r2SCAN run on Co₂NPV₃ (Fd-3m) finished: ΔE_f = -0.8 eV per atom
r2SCAN run on CuBe4Al (F-43m) finished: atomic volume = 9 Å^3/atom
phonons alone in r2SCAN, at 300 K run on B₃BeZr₂ (P-6m2), spin-orbit: if heavy finished: phonon contribution to the electrical resistivity at 300 K = 9.44 micro-ohm cm, r2SCAN electron mean free path at 300 K, including any spin-orbit correction = 12.2 nm
r2SCAN+rVV10 run on BrDyI₃In (P2₁/c) finished: bulk modulus K = 13 GPa
a calculation of effective masses (r2SCAN on HSE06's structure, without spin-orbit coupling) run on GaLiO₃Zn (P2₁) finished: separation ΔE between the top valence band and the next lower band at the hole band edge = 0.00 eV
r2SCAN run on B₄S₇Sr (Pmn2₁) finished: G = 54 GPa, tensile modulus = 130 GPa
r2SCAN run on HfBi (P213) finished: 300 K resistivity of 8-nm-wide square nanowires calculated with the r²SCAN functional = 44.8 micro-ohm cm
r2SCAN+rVV10 run on HgTaSeS (Pc) finished: atomic volume = 23 Å^3/atom
r2SCAN run on Au₂InSb (Pm) finished: ΔE_f = -0.1 eV per atom
r2SCAN run on gadolinium digermanate (Fd-3m) finished: atomic volume = 11 Å^3/atom; vs measured: Gd2Ge2O7 (P1): volume 13.02 Å³/atom (diffraction)
r2SCAN run on C₉Si₁₀ (C222) finished: magnetic moment per atom = 0.0 μB per atom
r2SCAN run on As₄Ba₃Li₄ (Immm) finished: ΔE_f = -1.1 eV per atom
r2SCAN run on Ag₂Au (Immm), (015) surface finished: vacuum work function = 4.4 eV
a learned potential, on a structure that the potential relaxed and DFT didn't run on Ag₇SeTl (P4/nmm) finished: volume of the MLFF-optimized structure without DFT optimization = 19.08 Å^3/atom, MLFF formation energy E_form of the MLFF-optimised structure without DFT re-optimisation = -0.068 eV per atom, ΔE_MLIP vs. competing phases (MLIP-relaxed, not DFT-relaxed) = 18 meV per atom
HSE06 run on mercury(I) molybdate (P2/c) finished: computed E_g^dir = 3.48 eV, computed E_gap with SO coupling = 3.01 eV
r2SCAN+rVV10, with HSE06's ε∞ run on Mg₄MnSTe₄ (I-4) finished: max. k_t² = 0.7 %, maximum piezoelectric voltage constant g_33 = 68.3 mV m/N, maximum energy harvesting figure of merit e31,f²/ε = 0.4 GPa, max. thickness-shear k² = 1.9 %